Computed values

| Compound | Space group | lab value | Method | Result |
|---|---|---|---|---|
| Sr2Cu2O5 | P4/mmm | - | DFT-r2SCAN | volume 12 Å³ per atom |
| NaBa4Sb3O12 | Im-3m | - | DFT-HSE06 | energy of formation -2.2 eV per atom |
| MnF<sub>2</sub> | No. 162 | MnF2 (P42/mnm): formation enthalpy = -794.96 kJ/mol (298 K) | r2SCANh | energy of formation -3.0 eV per atom |
| CsNaSe | No. 129 | - | G0W0 with the Bethe-Salpeter equation (from r2SCAN) | energy of the lowest direct exciton by G0W0 and the Bethe-Salpeter equation 3.85 eV; calculated binding energy of the exciton that the optical gap counts 0.30 eV |
| MgSnF<sub>6</sub> | No. 148 | - | r2SCAN+rVV10, under hydrostatic pressure | bulk modulus under hydrostatic pressure 26 GPa |
| Mn<sub>4</sub>NBr<sub>5</sub> | No. 164 | - | r2SCAN+U+rVV10 | calculated band gap 0.0 eV |
| Cs<sub>2</sub>SnTeS<sub>2</sub> | No. 12 | - | a fit to the RPA's screening (on r2SCAN's bands) | inverse range of the screening 1.13 Å⁻¹ |
| CeThN<sub>3</sub> | No. 12 | - | DFT-PBEsol | volume 15 Å³ per atom |
| Rb4I3Br | R-3m | - | r2SCAN+rVV10 | density 3.59 g/cm³; energy above competing phases 4 meV/atom; cohesive energy 2.92 eV/atom |
| LiHgO | I4/mmm | - | DFT-r2SCAN | energy of formation -1.2 eV per atom |
| Na<sub>3</sub>Cu<sub>2</sub>OsO<sub>6</sub> | No. 2 | - | DFT-r2SCAN | largest atomic moment 1.31 μB; magnetisation 0.00 T; lead of parallel spins over the best other order -56 meV per magnetic atom |
| Cs<sub>2</sub>CuInBr<sub>6</sub> | No. 123 | - | HSEsol | net moment 0.0 μB per atom |
| Ho<sub>2</sub>S<sub>3</sub> | No. 167 | Ho2S3 (monoclinic, P21/m): density = 5.92 g/cm³ | r2SCAN+rVV10 | density 5.75 g/cm³; energy above competing phases 25 meV/atom |
| NaBeCrF<sub>5</sub> | No. 15 | - | r2SCAN+U | largest atomic moment 3.07 μB; magnetisation 0.00 T; lead of parallel spins over the best other order -1 meV per magnetic atom |
| MnFeF<sub>5</sub> | No. 85 | - | r2SCAN+U | density 3.59 g/cm³ |
| CaAu3Al2 | P6/mmm | - | DFT-r2SCAN | net moment 0.0 μB per atom |
| MnOF<sub>2</sub>·2H<sub>2</sub>O | No. 12 | - | r2SCAN+rVV10 | volume 8 Å³ per atom |
| LuCu<sub>5</sub>S<sub>4</sub> | No. 11 | - | DFT-PBE | volume 17 Å³ per atom |
| Y<sub>2</sub>Cu<sub>2</sub>CdTe<sub>5</sub> | No. 160 | - | DFT-r2SCAN | net moment 0.0 μB per atom |
| LiPbGaF6 | P-31c | - | DFT-r2SCAN | net moment 0.0 μB per atom |
| Al<sub>2</sub>O<sub>2</sub>ClF | No. 59 | - | r2SCAN+rVV10 | bulk modulus 68 GPa |
| GdAuSn | No. 186 | - | DFT-PBE | calculated band gap 0.0 eV |
| RbNiMoF<sub>6</sub> | No. 216 | - | r2SCANh | energy of formation -2.7 eV per atom |
| CsTi<sub>2</sub>ICl<sub>4</sub> | No. 65 | - | r2SCAN+U+rVV10 | calculated band gap 2.1 eV |
| RbBi<sub>2</sub>BrF<sub>6</sub> | No. 164 | - | r2SCAN+rVV10 | density 6.63 g/cm³; energy above competing phases 26 meV/atom; cohesive energy 3.79 eV/atom |
| RbLi4Cl5 | I-4 | - | DFT-HSE06 | volume 24 Å³ per atom |
| CsRaCl3 | Pnma | - | DFT-HSE06 | calculated band gap 6.1 eV |
| Tl<sub>2</sub>Mg<sub>3</sub>(CN<sub>2</sub>)<sub>4</sub> | No. 12 | - | DFT-HSE06 | calculated least direct gap 2.42 eV |
| CrOCl | No. 59 | density = 3.5 g/cm³ | r2SCAN+U+rVV10 | density 3.62 g/cm³; energy above competing phases 24 meV/atom |
| TlI | P63/mmc | TlI (Pm-3m): volume = 36.99 Å³/atom (diffraction) | r2SCAN+rVV10 | volume 53 Å³ per atom |
| Ti<sub>6</sub>InSb | No. 200 | - | DFT-PBE | net moment 0.0 μB per atom |
| CsGa3 | I-4m2 | - | DFT-r2SCAN | energy of formation -0.2 eV per atom |